First-principles data

| formula | space group | case | functional | remark | formation energy [eV per atom] | lab value |
|---|---|---|---|---|---|---|
| Sc5SiSe2S3 | #12 | - | DFT-r2SCAN | - | -1.87 | - |
| Rb2MgCdF6 | Fm-3m | - | BEEF-vdW | doubtful: it includes the strain energy of another functional's geometry | -2.99 | - |
| Li4CuCl5 | #160 | - | PET-OMat-S+D3(BJ) (machine-learned potential) | - | -1.76 | - |
| Y2Pd2Ga | #127 | - | DFT-r2SCAN | - | -0.87 | - |
| ordered In0.75Al0.25Sb | #160 | - | SevenNet-l3i5 (machine-learned potential) | - | -0.12 | - |
| MgZnO2 | Pmma | - | DFT-PBEsol | - | -2.07 | - |
| CeRuAsO | P4/nmm | - | MS-B86bl | doubtful: it includes the strain energy of another functional's geometry | -1.84 | - |
| W2ReS4Se2 | #8 | two-dimensional crystal, 1 layer | SG4 | doubtful: it includes the strain energy of another functional's geometry | -0.58 | - |
| SrAg2Zn | #166 | - | PET-OMat-S (machine-learned potential) | - | -0.25 | - |
| Cd2ZnSeTe2 | #36 | - | DFT-HSE06 | - | -0.66 | - |
| ordered Cd0.25Hg0.25Zn0.5Te | #8 | - | DFT-PBEsol | - | -0.31 | - |
| Ti2Rh8Zn3InGa2 | I4/mmm | - | DFT-r2SCAN | - | -0.74 | - |
| perovskite YRuO3 | - | - | DFT-PBEsol | - | -2.25 | - |
| ZrTiTe4 | C2/m | - | r2SCAN+D3(BJ) | - | -0.94 | - |
| BaSrZnAl | R3m | - | vdW-DF3-opt2 | doubtful: it includes the strain energy of another functional's geometry | -0.19 | - |
| B20 nickel monosilicide | #198 | - | DFT-PBEsol | - | -0.51 | NiSi (Pnma): formation enthalpy = -86.3 kJ/mol |
| Cd4ZnSTe4 | Imm2 | - | vdW-DF3-opt1 | doubtful: it includes the strain energy of another functional's geometry | -0.41 | - |
| BaBi2Al2O7 | #155 | - | DFT-PBEsol | - | -2.26 | - |
| TiPtAu | #107 | - | rVV10 | doubtful: it includes the strain energy of another functional's geometry | -0.66 | - |
| HfGeSe4 | #88 | - | PET-MAD-S 1.6 (machine-learned potential) | - | -0.70 | - |
| CuAu5Sn4 | I4 | - | N12 | doubtful: it includes the strain energy of another functional's geometry | -0.10 | - |
| Ag4TeSeS4 | Cm | - | PET-OMat-S (machine-learned potential) | - | 0.01 | - |
| La4YAu5 | #123 | - | DFT-PBEsol | - | -0.76 | - |
| CsMnF4 | #85 | - | DFT-r2SCAN | - | -3.03 | - |